We ran HSE06 on Zr6CBi (R-3) and found that its calculated E_g is 0.0 eV.
We ran HSE06 on the Lu-Zr-Ag compound Lu4ZrAg5 (P4/mmm) (+1.8% shear strain between [001] and [110]) and found that its calculated E_g is 0.0 eV.
When the Nb-Ru-Co-Al compound NbRuCoAl (Pmmm) is calculated with PBEsol, the calculated E_g is 0.0 eV.
We ran HSE06 on Al3In3N3P2As (P1) (on the lattice of Al3Ga3N3P2As) and found that its calculated E_g is 0.4 eV.
When the sodium cobalt iridium telluride Na4Co3IrTe8 (R-3m) (on the lattice of Ag4Co3IrTe8) is calculated with PBEsol, the calculated E_g is 0.0 eV.
We ran PBEsol on the zirconium iridium silicide ZrIr2Si (Cmcm) and found that its calculated E_g is 0.0 eV.
When MgSnF6 (magnesium hexafluorostannate) (Fm-3m) is calculated with HSEsol, the calculated E_g is 7.4 eV.
When Zn2OCl2 (Fddd) is calculated with HSE06, the calculated E_g is 4.0 eV.
When layered hexagonal MgMoN2 (+1% uniaxial strain along [11-20], other dimensions held) is calculated with HSE06, the calculated E_g is 1.1 eV.
We ran HSE06 on the calcium indium telluride CaIn2Te4 (I422) and found that its calculated E_g is 1.4 eV.
We ran HSE06 on Li3SbS3 (R-3) (+2% biaxial strain in the (0001) plane) and found that its calculated E_g is 2.8 eV.
We ran PBEsol on LaCN2Cl (P2_1/m) (-1.2% biaxial strain in the (001) plane) and found that its calculated E_g is 3.3 eV.
We ran r2SCAN on the zinc niobium fluoride ZnNbF6 (Fm-3m) (-1% biaxial strain in the (001) plane) and found that its calculated E_g is 0.0 eV.
When ordered NaTlAs0.75P0.25 (P1) is calculated with HSE06, the calculated E_g is 0.0 eV.
We ran revPBE0 on C26H18N4Ni (Cmc2_1) (at 4 GPa) (remark: doubtful: the k-mesh, or the interpolation on it, may be too coarse) and found that its calculated E_g is 2.4 eV.
Measurements on PbHfO3 (perovskite, Pbam) find a band gap of 3.4 eV (optical measurement). When PbHfO3 (lead hafnate) (R-3) is calculated with HSE06 (remark: doubtful: it relaxed to a cell whose proportions differ from the given one's by over 8%), the calculated E_g is 4.1 eV.
We ran PBEsol on MgS (magnesium sulfide) (P3m1) and found that its calculated E_g is 3.3 eV.
We ran HSE06 on the Ti-Cu compound Ti2Cu3 (I4/mmm) (+1% biaxial strain in the (001) plane, other dimensions held) and found that its calculated E_g is 0.0 eV.
We ran HSE06 on Sn3AsO4F3 (P1) (on the lattice of Ge3AsO4F3) and found that its calculated E_g is 4.2 eV.
When the silver zinc indium sulfide Ag2ZnIn2S5 (Cm) is calculated with HSE06, the calculated E_g is 1.3 eV.
When ordered Hf0.5Zr0.5SnS4 (C2/m) (-2.4% biaxial strain in the (001) plane) is calculated with GLLB-SC, the calculated E_g is 1.2 eV.
When C6N6O3 (P2_1) is calculated with HSE06+D3(BJ), the calculated E_g is 3.7 eV.
We ran HISS on MnCl2 (manganese(II) chloride) (Cmc2_1) and found that its calculated E_g is 6.0 eV.
We ran GW (G₀W₀@HSE06) on SiBr4 (silicon tetrabromide) (C2/c) (at 8 GPa) and found that its calculated E_g is 6.4 eV.
When In2GaBN4 (R3m) is calculated with HSE06, the calculated E_g is 1.5 eV.
We ran HSE06 on perovskite bismuth indate (Pna2_1) (-1.6% uniaxial strain along [010]) and found that its calculated E_g is 4.2 eV.
We ran HSE06 on the silver manganese titanium selenide Ag2Mn2TiSe6 (P-31m) and found that its calculated E_g is 0.0 eV.
We ran r2SCAN on the Mg-In compound Mg2In3 (R-3m) (-3% biaxial strain in the (11-20) plane) and found that its calculated E_g is 0.0 eV.
When unstrained NbB (B_f, Cmcm) is measured, the band gap is 0 eV (a metal, no gap). We ran PBEsol on CrB-type niobium monoboride (+2% uniaxial strain along [100]) and found that its calculated E_g is 0.0 eV.
We ran HSE06 on the copper strontium tin selenide Cu2SrSnSe4 (I-42m) (at 2 GPa) and found that its calculated E_g is 0.8 eV.
We ran r2SCAN on CdGeTeO6 (P-31m) and found that its calculated E_g is 0.0 eV.
When HgSe (F-43m) at ambient pressure is measured, the band gap is 0.0 eV (zero-gap material). When rock-salt HgSe (Fm-3m) (at 3 GPa) is calculated with mBEEF, the calculated E_g is 0.0 eV.